Cs24Pr7CrO24 in No. 8 by PBEsol => density 5.04 g/cm³, energy above competing phases 92 meV/atom
Sc4In2O9 in No. 165, interstitial Ag by r²SCAN (remark: may include the filling of a band, with the framework broken) => binding energy of one added Ag atom -5.84 eV
CrPt2 in No. 139 by r²SCAN => volume 14.6 Å³ per atom
2H-gadolinium(II) iodide by r²SCAN+rVV10 => bulk modulus 22 GPa
MnRh6Zn5 in No. 65 by r²SCAN => spin polarisation of the current, negative for the minority spin 0.00 %, lowest plasma frequency of any direction 3.22 eV, highest plasma frequency of any direction 4.14 eV, resistivity times mean free path 14.9 10⁻¹⁶ Ω m², resistivity times mean free path, along the best axis 11.2 10⁻¹⁶ Ω m², resistivity times mean free path, along the worst axis 18.4 10⁻¹⁶ Ω m²
MgGa2SiN4 in No. 31 by r²SCAN+rVV10 => formation energy -1.05 eV per atom
ZnIn2SnSb4 in No. 121 by r²SCAN+rVV10 => shear modulus 24 GPa, Young's modulus 63 GPa
CuGaGeS3 in No. 1, spin polarisation off by r²SCAN => formation energy -0.40 eV per atom
CoZr2O5 in No. 63 by r²SCAN+U => magnetic moment 0.00 μB per atom
Ga2Te3 in Cc by G₀W₀@r²SCAN => calculated band gap by G0W0 1.46 eV; vs measured: Ga2Te3 (sphalerite type, F-43m): band gap = 1.1 eV
lead(II) oxalate in No. 15 by a fit to the RPA's screening (on r²SCAN's bands) => inverse range of the screening 1.34 Å⁻¹
β-As2Te3 in R-3m, no spin by r²SCAN => formation energy 0.02 eV per atom; vs measured: As2Te3 (C2/m): formation enthalpy = -9 kcal/mol (298 K)
CaTa3S6 in No. 193 by r²SCAN => magnetic moment 0.00 μB per atom
Cu16Cd8HfSn7Te32 in I-42m by r²SCAN+rVV10 => calculated band gap 0.26 eV
chalcopyrite zinc tin diphosphide(211) slab by r²SCAN => surface energy 0.85 J/m²
Na3Ca3AlP4 in P63mc, Zn on Al's site by r²SCAN, against HSE06's band edges => defect's donor level, below the conduction-band bottom 1.80 eV, defect's acceptor level, above the valence-band top 0.10 eV, defect's deepest level, from the nearer band edge 0.10 eV
huntite-type erbium ferroborate in No. 155 by r²SCAN+U => bulk modulus 184 GPa
Ga2AlAsTe3 in No. 8 by r²SCAN+rVV10 => density 5.20 g/cm³, energy above competing phases 24 meV/atom, cohesive energy 3.32 eV/atom
pyrite-type CdS2 by DD-r²SCANH with spin-orbit coupling => calculated band gap 2.53 eV
GdGaF6 in No. 148 by r²SCAN (remark: the magnetic order is undecided) => largest atomic moment 6.85 μB, magnetisation 0.67 T, lead of parallel spins over the best other order 0.0 meV per magnetic atom
Ca2Ag2Hg in C2/m by PBEsol => magnetic moment 0.00 μB per atom
Cu3Au-type ScPt3 by r²SCAN+rVV10 => volume 15.6 Å³ per atom; vs measured: volume = 15.45 Å³/atom (diffraction)
Li2CuGe2(02-21) slab in No. 166 by r²SCAN => work function 3.19 eV
Ta5W in No. 12 by r²SCAN => bulk modulus 217 GPa
Zr3Cu4Ge6 in No. 139 by r²SCAN+rVV10 => magnetic moment 0.00 μB per atom
RaHfO3 in No. 221 by r²SCAN => shear modulus 108 GPa, Young's modulus 267 GPa
Lu2Rh9B6 in No. 191 by r²SCAN => magnetic moment 0.00 μB per atom
CdGa6Te10 in No. 5 by r²SCAN+rVV10 => shear modulus 19 GPa, Young's modulus 48 GPa
NaGe2N3 in Cmc21, (110) surface by r²SCAN => ionization energy 4.81 eV
SrY2O2(105) slab in No. 139 by r²SCAN+rVV10 => work function 2.97 eV
orthorhombic lanthanum dititanate(010) slab in No. 36 by the study of adsorption in HSE06 (starting from r²SCAN's structures) => adsorption energy of OH by HSE06 2.32 eV
La2Ni2Ir in Immm, (013) surface, no spin by r²SCAN+rVV10 => surface energy 1.36 J/m²